Computed values

Task: estimate the HSE06@PBE result for a (010)-oriented monoclinic Ga2Al2P3As surface in No. 8 (film 5.9 angstroms in thickness).
Answer: IP 5.92 eV

Q: What does PBE give for the (001) surface of PdSn in Pnma (6.3 Å film)?
A: The DOS within ~0.2 eV of EF is 0.516 states/eV per atom.

Q: What does PW91 give for orthorhombic Ru2RhCoAl4 in No. 65?
A: The DOS within ~0.4 eV of EF is 0.475 states/eV per atom.

Q: What does PET-OMat-S+D3(BJ) (machine-learned potential) give for an arsenic-for-tellurium substitution in hexagonal Ga2TeSe in No. 187 (1 of 8 replaced)?
A: The substitution energy is 0.69 eV.

Task: estimate the r²SCAN+SOC result for a cadmium-for-indium substitution (next to 12 In) in hexagonal AuAg4In3 in No. 187 (1 of 12 replaced) (remark: doubtful).
Answer: DOS within ~0.4 eV of EF 0.293 states/eV per atom

Task: estimate the vdW-DF result for a sheet of InTe in R3m (1 layer).
Answer: CBM depth below vacuum 4.24 eV

Q: What does r2SCAN give for the (110) surface of Fe3Sn in Fm-3m (8.4 Å film)?
A: The DOS within ~0.2 eV of EF is 0.795 states/eV per atom, the spin polarisation near the Fermi level is -49.16 % and the maximum local spin moment is 2.877 μB.

Q: What does PBEsol give for Cd2Zn3S5 in R3m?
A: The volume per atom is 21.3 A^3/atom.

Task: estimate the PET-MAD-S 1.6 (machine-learned potential) result for Sb substituting for Sn (site 2 of 2) in PdAuSn8 in C2 (1 in 24).
Answer: substitution energy 0.13 eV

Q: What does PBEsol+D3 give for trigonal In8TeSSe6 in No. 156?
A: The calculated widest gap in the density of states around EF is 0.289 eV and the calculated energy separation between the highest filled and lowest empty states is 0.289 eV.

Task: estimate the LDA result for trigonal NbWMo2Se8 in No. 156 (remark: doubtful: it includes the strain energy of another functional's geometry).
Answer: ΔEf -0.73 eV per atom

Task: estimate the PBEsol result for trigonal TaVNbN3 in No. 143.
Answer: ΔEf -1.29 eV per atom

Q: What does vdW-DF2 give for a neutral lithium antisite on the silver site in rhombohedral Li4AgCuBi2 in No. 160 (pure-element reservoirs, 32-atom supercell) (remark: doubtful: it includes the strain energy of another functional's geometry)?
A: The energy of formation is -1.02 eV.

Task: estimate the LDA result for monoclinic Sb4SeS3Te2 in No. 6.
Answer: enthalpy of mixing ΔH_mix from the R3m end members Sb2Se2Te and Sb2S2Te -5.281 meV/atom

Experimentally, Sb4Se3S3 (alloy, Pnma) has a band gap of 1.33 eV (nanostructure, optical absorption).
Task: estimate the PBE+D3 result for orthorhombic Sb4Se3S3 in No. 31.
Answer: calculated E_gap 0.92 eV

Task: estimate the PBEsol result for hexagonal Na4CaCS in No. 187.
Answer: DOS within ~0.4 eV of EF 0.141 states/eV per atom

Task: estimate the PBE result for a (111)-oriented fluorite-type NiSi2 surface (film 15.7 angstroms in thickness).
Answer: DOS within ~0.2 eV of EF 0.333 states/eV per atom

Q: What does HSE06 give for monoclinic InGa2Al3P6 in No. 8?
A: The calculated E_gap is 2.21 eV.

Q: What does PBE give for a (110)-oriented orthorhombic ScTaB2 surface in No. 31 (film 8.4 angstroms in thickness)?
A: The work function is 3.75 eV.

Q: What does revPBE give for orthorhombic YRe2GeC in No. 63?
A: The ΔEf is -0.27 eV per atom.

Q: What does r2SCAN give for the (110) surface of TiGeSi in F222 (6.3 Å film) (remark: doubtful: it includes the strain energy of another functional's geometry)?
A: The γ_surf is 1.61 J/m2.

Q: What does PET-OMat-S (machine-learned potential) give for a lithium-for-sodium substitution in tetragonal NaLaTi2O6 in No. 121 (1 of 4 replaced)?
A: The substitution energy is 0.14 eV.

Task: estimate the PBE+D3(BJ) result for an isolated sheet of rhombohedral BiSbSTe2 in No. 160 (layer number N = 1).
Answer: cleavage energy 0.47 J/m2

Measurements on Si3N4 (amorphous) find an electron affinity of 2.1 eV.
Q: What does r2SCAN give for the (0001) surface of β-Si3N4 in P63/m (4.4 Å film)?
A: The CBM depth below vacuum is 4.46 eV.